Calculated properties

zirconium(III) chloride (ZrCl3) [P63/mcm]; DFT-r2SCAN; a 6.592 angstrom; unit-cell parameter c 6.043 angstrom [experiment: a = 6.384, c = 6.134 Å (powder, Guinier X-ray diffraction)]